Computed values

According to PBE, InSbSe2Te (R3m, rhombohedral) (remark: doubtful: the gap is so narrow that the bands may be crossed or inverted) has a calculated energy band gap of 0.12 eV. At the GW (G0W0 from LDA) level, KLiTe (P4/nmm, tetragonal) shows a calculated energy band gap of 3.65 eV. At the MACE-MPA-0+D3(BJ) (machine-learned potential) level, Rb3Ge3Br2ClI6 (Cm, monoclinic) (-0.75% biaxial strain in the (001) plane) shows an energy relative to the unstrained structure of 0.316 meV/atom and a half-trace of the in-plane stress tensor (compression negative) of -0.175 GPa. According to WC, chalcopyrite-type ZnGeP2 (+1.5% uniaxial strain along [001]) has an effective mass of electrons of 0.35 m0. According to SevenNet-l3i5 (machine-learned potential), CdSnSb2 (R3m, rhombohedral) has a volume per atom of 36.3 Å³/atom. According to vdW-DF2, MgCd4ZnS6 (P3m1) (remark: doubtful: it includes the strain energy of another functional's geometry) has a formation energy from the elements of -0.99 eV per atom. At the HSEsol level, ordered Hf0.5Ti0.5O2 (C2/m, monoclinic) shows a calculated energy band gap of 4.31 eV. Experimentally, Hf0.5Ti0.5O2 (orthorhombic, Pbcn) has an optical gap of 3.42 eV (film, annealed, indirect allowed transition, XPS Hf:Ti 0.38:0.62, optical absorption). At the PBEsol level, wurtzite CdTe shows a calculated energy band gap of 0.68 eV. Measurements on CdTe (P63mc) find a band gap of 1.47 eV (film, UV-Vis absorption). According to PBEsol, MgF2 (Pa-3, cubic) (at 20 GPa) (remark: without LO-TO splitting) has a top zone-centre optical mode of 580 cm⁻¹. Experimentally, MgF2 (P42/mnm) at ambient pressure has a highest zone-centre phonon of 515 cm⁻¹ (polarized Raman scattering at room temperature). At the PBE+U level, rutile MnF2 shows a largest atomic spin magnetic moment of 4.682 Bohr magnetons. Experiment gives MnF2 (P42/mnm) an ordered moment of 5.12 μB (for Mn, neutron powder diffraction). At the PBEsol level, ordered MoSe1.5Te0.5 (P3m1, trigonal) (+1.5% uniaxial strain along [0001], other dimensions held) shows a calculated minimum vertical band gap of 1.120 eV. As measured, MoSe1.5Te0.5 (alloy, P63/mmc) has an optical gap of 1.42 eV (1 layer, photoluminescence peak). According to PBEsol, Cs2PdI6 (I4/mmm, tetragonal) (+1% biaxial strain in the (001) plane, other dimensions held) has a mean NN distance of 2.975 Å, a shortest bond length from I to its first coordination sphere of 2.632 Å and a largest I–ligand distance in the first coordination shell of 3.038 Å. At the PBE level, Hf2Ti3N5 (I4/mmm) shows a cell length a of 3.107 Å, a c-axis length of 21.88 Å, a D_calc of 8.972 g/cm³, a mean NN distance of 2.117 Å, a shortest bond length from N to its first coordination sphere of 2.048 Å and a largest N–ligand distance in the first coordination shell of 2.344 Å. At the PBE level, ordered GaP0.5As0.5 (P-4m2, tetragonal) (+1.5% shear strain between [110] and [001]) (remark: without LO-TO splitting) shows a top zone-centre optical mode of 347 cm⁻¹. According to rSCAN, FeIr3Ni2Si3 (P3m1, trigonal) has a magnetic moment per atom of 0.36 μ_B/atom. At the r2SCAN+rVV10 level, FeB-type LaSi (Pnma, orthorhombic) shows a mean density of states in a window of roughly ±0.2 eV centred on EF of 0.826 states/eV per atom. According to r²SCAN, W2GeSi (P-6m2) has a volume per atom of 15.3 Å³/atom. At the PBEsol level, ordered ZnS0.8Se0.2 (R3m, rhombohedral) shows a volume per atom of 19.8 Å³/atom. At the PET-OMat-S (machine-learned potential) level, Mn2AuNiSb2 (P-62m, hexagonal) (remark: without LO-TO splitting) shows a top zone-centre optical mode of 231 cm⁻¹. According to PBEsol, V6BC3 (Amm2, orthorhombic) has a formation energy from the elements of -0.56 eV per atom. At the r²SCAN level, B-Nb2O5 (+0.8% uniaxial strain along [010]) shows a calculated energy band gap of 3.06 eV. Measurements on Nb2O5 (phase not stated) find a band gap of 3.4 eV (n-type). According to PET-OMat-S (machine-learned potential), In2Al3PSb4 (R3m, rhombohedral) has an elastic stiffness constant C44 of 20.70 GPa, a Poisson's ratio (Voigt–Reuss–Hill average) of 0.287, a Vickers hardness predicted by an empirical model of 3.457 GPa, a longitudinal sound velocity vl (polycrystalline) of 4.125 km/s, a polycrystalline transverse sound velocity of 2.255 km/s and an elastic Debye temperature θD of 239.5 K. According to PBEsol, CuPt-ordered In0.5Ga0.5Sb (+2% biaxial strain in the (0001) plane) has a lowest Γ-point phonon frequency excluding acoustic modes (imaginary reported as negative) of 34.93 cm⁻¹. At the PBE level, tetrataenite (NiFe) (at 10 GPa) (remark: doubtful) shows a spin polarization around the Fermi energy of -31.21 %. At the PBE+D3(BJ) level, CdIn4As4S (R3m, rhombohedral) shows a calculated energy band gap of 0.00 eV. According to PBE, L12 Pd3Au (-1% biaxial strain in the (110) plane) has a D_calc of 13.56 g/cm³, a mean NN distance of 2.797 Å, a shortest bond length from Pd to its first coordination sphere of 2.797 Å, a largest Pd–ligand distance in the first coordination shell of 2.857 Å and an ε⊥ (normal to the (110) plane) of 1.130 %. At the r²SCAN level, a two-dimensional crystal of ordered WS0.5Se1.5 (+1.6% uniaxial strain in its plane, at right angles to a shortest lattice vector, other dimensions held) shows a mean NN distance of 2.477 Å, a geometric thickness (center to center of the outermost atoms) of 3.360 Å, a shortest bond length from Se to its first coordination sphere of 2.531 Å and a largest Se–ligand distance in the first coordination shell of 2.559 Å. According to PBEsol, GaInAl2N4 (P2/m) (on the lattice of ScInAl2N4) has a mean NN distance of 2.107 Å and a Ga-site bond length averaged over the 6 nearest neighbours of 2.198 Å. According to LDA, Hg2SSe (P3m1) (+2.4% biaxial strain in the (0001) plane) has a volume per atom of 27.1 Å³/atom. At the WC level, half-Heusler NiMnSb shows a magnetic moment per atom of 1.33 μ_B/atom. When NiMnSb (F-43m) is measured, the saturation moment per atom is 1.33 μB (C1_b half-Heusler). At the r²SCAN level, SnTe (P63/mmc, hexagonal) (started as NiAs type) shows a polycrystalline transverse sound velocity of 1.826 km/s, an elastic Debye temperature θD of 188.9 K and a ⟨vF⟩ of 5.670 10⁵ m/s. When SnTe (Fm-3m) is measured, the transverse speed of sound is 1750 m/s, or 1.75 km/s (ultrasonic pulse echo). When SnTe (rock salt, Fm-3m) is measured, the Debye temperature is 150 K (300 K). According to HSE06, AlB3N4 (Pmm2, orthorhombic) (at 8 GPa) has a calculated energy band gap of 3.44 eV.